DFT results

crystal & space group & case & observed & functional & remark & result \\
\hline
cubic Mo$_4$AlS$_8$ & F-43m & +1.5% biaxial strain in the (001) plane & - & HSE & - & maximum local spin moment 0.246 μB \\
rhombohedral In$_2$SeS & R3m & +0.75% biaxial strain in the (0001) plane & - & PBE+D3(BJ) & - & strain perpendicular to the (0001) plane -0.631 % \\
tetragonal HfZrNbN$_3$ & I4mm & - & - & SevenNet-l3i5 (machine-learned potential) & - & formation energy -1.51 eV/atom \\
Sc2Ti2S7 & C2/m & - & - & revTPSS & - & calculated electronic band gap 0.74 eV \\
tetragonal WTeO$_6$ & P4/mmm & at 3 GPa & - & vdW-DF-cx & - & volume 13.5 Å3/atom \\
Ga4TeSeS2 & P3m1, No. 156 & -2% biaxial strain parallel to (0001) & - & PBE+D3(BJ) & - & unit-cell edge length a 3.700 Å; lattice parameter c 16.00 Å; crystallographic density D$_x$ 4.809 g/cm³; mean nearest-neighbour (NN) spacing 2.434 Å; distance from tellurium to the closest atom in its first coordination shell 2.588 Å; longest Te–neighbour distance in the first coordination sphere 2.588 Å \\
Ge2Si5C5 & Cm & +2.25% shear strain between [010] and [100] & - & r2SCAN+D3(BJ) & - & calculated electronic band gap 0.00 eV \\
monoclinic MnFeGe$_2$ & P2$_1$ & +1.6% uniaxial strain along [100] & - & GGA-PBE & - & magnetization M 0.79 Bohr magnetons per atom \\
trigonal PbSi$_2$CGe$_2$ & P3m1 & - & - & GGA-PBEsol & - & volume 18.3 Å3/atom \\
monoclinic Pb$_2$Zn$_2$Se$_3$Te & Pm & - & - & GGA-PBEsol & - & reciprocal of the direction-averaged inverse hole effective mass 0.643 m0 \\
diamond (carbon) & - & +3% uniaxial strain along [001] & unstrained C (Fd-3m): volume 5.67 Å³/atom (303 K, diffraction) & r²SCAN & - & volume 5.8 Å3/atom \\
MoWRu4Co2 & P-6m2 & -1% biaxial strain in the (0001) plane & - & GGA-PBE & - & magnetization M 0.37 Bohr magnetons per atom \\
trigonal Cd$_2$SeTe & P3m1 & +0.75% biaxial strain in the (0001) plane & - & bond-order (force field) & - & wavenumber of the lowest-lying optical phonon at the Brillouin zone centre (negative if imaginary) 56.23 1/cm \\
Sn2GeSi3N8 & Pm & -1.2% uniaxial strain along [001] & - & GGA-PBE & - & unit-cell edge length a 8.126 Å; unit-cell edge length b 3.118 Å; lattice parameter c 8.077 Å; crystallographic density D$_x$ 4.663 g/cm³; mean nearest-neighbour (NN) spacing 1.803 Å; distance from tin to the closest atom in its first coordination shell 2.000 Å \\
TaNb3As2P2 & Pmm2 & - & - & r²SCAN & - & longest Ta–neighbour distance in the first coordination sphere 2.607 Å \\
AgBaLaTeO6 & F-43m & - & - & GGA-PBE & - & volume 15.0 Å3/atom \\
tetragonal ScInN$_2$ & P4/mmm & at 6 GPa & - & GGA-PBEsol & without LO-TO splitting & highest Γ-point phonon frequency 532 1/cm \\
cubic Al$_3$BP$_4$ & P-43m & - & - & r2SCAN+D4 & - & modulus of rigidity (Hill average) 65.10 GPa; Young's modulus (Voigt–Reuss–Hill average) 161.8 GPa; elastic stiffness c11 167.3 GPa; elastic stiffness c12 73.27 GPa; elastic stiffness c44 80.96 GPa \\
La2Ti2O7 & Cmc21 & - & - & GGA-PBEsol & doubtful & reciprocal of the direction-averaged inverse hole effective mass 3.790 m0 \\
TlInSeTe & Ima2 & +1% biaxial strain in the (010) plane & - & PET-OMAD-S (machine-learned potential) & - & volume 29.8 Å3/atom \\
trigonal InGa$_3$N$_3$As & P3m1 & - & - & GGA-PBE & - & volume 15.5 Å3/atom \\
rhombohedral TiMo$_2$Ni$_9$ & R3m & +1% uniaxial strain along [0001], other dimensions held & - & GGA-PBEsol & - & DOS near E$_F$ (about ±0.4 eV) 0.859 states/eV per atom; E$_{strain}$ 1.302 meV per atom; uniaxial stress (+ tensile, − compressive) 3.902 GPa \\
tetragonal CSiO$_4$ & I4$_1$md & -2.4% uniaxial strain along [110] & - & GGA-PBEsol & - & effective mass of electrons 0.48 m0 \\
orthorhombic NbW$_2$MoSe$_8$ & Pmm2 & -1% uniaxial strain along [001] & - & rev-vdW-DF2 & doubtful: the average over energy may be far from the value at the Fermi level itself, and can even change the other way & DOS near E$_F$ (about ±0.4 eV) 0.271 states/eV per atom \\
TiCoCuAl & P4mm & -0.8% biaxial strain in the (001) plane & - & PET-OMat-S (machine-learned potential) & - & E$_{strain}$ 0.701 meV per atom; mean biaxial stress (tension positive) -1.101 GPa \\
rhombohedral cadmium metagermanate & R-3c & - & - & HSE06@PBE & - & calculated electronic band gap 2.69 eV \\
monoclinic Bi$_2$FeAlO$_6$ & C2/m & at 4 GPa & - & AM05 & doubtful & maximum local spin moment 2.225 μB \\
defect chalcopyrite CdGa2Se4 & I-4 & -3% biaxial strain in the (001) plane, other dimensions held & - & r²SCAN & - & reciprocal of the direction-averaged inverse hole effective mass 0.321 m0; E$_{strain}$ 13.61 meV per atom; mean biaxial stress (tension positive) -2.805 GPa \\
RbBiO2 & R-3m & - & - & MACE-MPA-0 (machine-learned potential) & - & volume 19.3 Å3/atom \\
orthorhombic In$_2$GaAsSb$_2$ & Pmn2$_1$ & -1.2% uniaxial strain along [100] & - & GGA-PBEsol & - & volume 30.2 Å3/atom \\
monoclinic SnPtSe$_4$ & C2/m & +1.2% biaxial strain in the (100) plane & - & PBE+D3(BJ) & - & volume 22.9 Å3/atom \\
orthorhombic MgCdZn$_2$O$_4$ & Amm2 & - & - & GGA-PBE & - & longest Zn–neighbour distance in the first coordination sphere 2.072 Å \\